Computed values

According to MACE-MPA-0 (machine-learned potential), MgN2SrZn [P2/c] has an energy of formation of -0.51 eV/atom.
At the PBE level, Fe3Ni4 [C2/m] (-2% biaxial strain parallel to (100)) shows a lattice constant a of 11.05 Å, a lattice constant b of 2.476 Å, a lattice constant c of 6.063 Å, a density of 8.624 g/cm³, a mean distance to the nearest neighbour of 2.465 Å and a shortest distance from Fe to its first shell of neighbours of 2.464 Å.
According to PET-OMat-S (machine-learned potential), GdCr2Ge2 [I4/mmm] has an energy of formation of -0.33 eV/atom.
At the optB88-vdW level, S4SeZn5 [I-4m2] (+2.4% biaxial strain parallel to (001)) shows a theoretical smallest direct gap of 1.700 eV.
At the PBE0@PBE level, LiBiO3 [R-3c] shows a theoretical band gap of 2.19 eV. As measured, LiBiO3 (Pccn) has an optical gap of 1.63 eV (diffuse reflectance).
At the PBEsol level, Co3Fe2Ni3 [P4mm] (-3% biaxial strain parallel to (001)) shows a net moment of 1.45 μB/atom.
According to PBEsol, Cs3AgO [P63/mmc] (-1% biaxial strain in the (10-10) plane) has a static permittivity of 11.2.
According to LDA, GaIn2Se3 [P-3m1] has a density of states within about 0.2 eV of the Fermi level of 0.390 states/eV per atom.
At the HSE06 level, sodium ferrate(VI) [Cmcm] (-0.8% biaxial strain parallel to (001)) shows a largest spin moment on one atom of 1.491 μB.
At the MACE-MPA-0 (machine-learned potential) level, Co3FeSi4 [R3] shows a bulk modulus of 238 GPa.
At the HSE06 level, spinel Fe2GeO4 (under 3 GPa) shows a largest spin moment on one atom of 3.484 μB. When Fe2GeO4 (Fd-3m) is measured, the ordered moment is 3 μB (for Fe, give or take 0.1, in a non-coplanar order with six propagation vectors, by neutron diffraction, on a single crystal).
At the GW (G0W0 from PBE) level, YTaO4 [P-4m2] (at 3 GPa) shows a theoretical smallest direct gap of 4.247 eV. Experiment gives YTaO4 (C2/c) at ambient pressure an optical gap of 5.0 eV (single crystal, absorption edge from Tauc plots of polarized transmittance).
According to vdW-DF-cx, CdS2Zn [Cm] has a theoretical band gap of 1.54 eV.
At the PBE level, CdClS2Sc [P2/m] (remark: doubtful) shows a mean electron mass of 0.30 m_e.
According to HSE06, As2Mg4O9 [P-3c1] (constrained to the Mg4Ta2O9 lattice) has a theoretical smallest direct gap of 4.250 eV.
At the PET-OMAD-S+D3(BJ) (machine-learned potential) level, InGaSeTe [R3m] (-3% biaxial strain in the (0001) plane) shows an energy relative to the unstrained cell of 13.93 meV/atom and a mean in-plane stress, positive in tension of -2.888 GPa.
According to PET-OMat-S (machine-learned potential), Co6MnO8 [Fm-3m] (remark: not the ground state) has a longitudinal speed of sound in a polycrystal of 6.312 km/s, a transverse speed of sound in a polycrystal of 3.280 km/s and an elastic Debye temperature of 500.5 K.
At the PBEsol level, N2SrTi [P4/nmm] (remark: doubtful) shows a hole mass (harmonic mean over directions) of 0.344 m_e.
At the WC level, YInN2 [R-3m] shows a mean electron mass of 0.17 m_e.
At the PET-MAD-S 1.6 (machine-learned potential) level, Pb3Sn2S2Se3 [R-3m] (+1% biaxial strain in the (10-10) plane) shows a volume of 27.9 Å³/atom.
According to MACE-MPA-0 (machine-learned potential), Fe2PdRu [P4/mmm] (remark: not the ground state) has an elastic constant C44 of 107.3 GPa, a Poisson's ratio (Hill average) of 0.281, a longitudinal speed of sound in a polycrystal of 5.147 km/s, a transverse speed of sound in a polycrystal of 2.839 km/s and an elastic Debye temperature of 395.5 K.
At the LDA level, O4SiSn [Cmmm] (+0.5% uniaxial strain parallel to [100]) shows an energy relative to the unstrained cell of 0.300 meV/atom and a uniaxial stress, positive in tension of 2.151 GPa.
At the PBE+D3(BJ) level, WMoS3Se [P3m1] shows a lattice constant a of 3.181 Å, a lattice constant c of 12.28 Å, a density of 7.018 g/cm³, a mean distance to the nearest neighbour of 2.425 Å, a shortest distance from S to its first shell of neighbours of 2.398 Å and a longest distance from S to its first shell of neighbours of 2.414 Å.
At the rigid-ion Morse (force field) level, Sc2O3 [P-3m1] (+3.6% uniaxial strain along [11-20], other dimensions held) shows an energy relative to the unstrained cell of 12.14 meV/atom and a uniaxial stress, positive in tension of 8.842 GPa.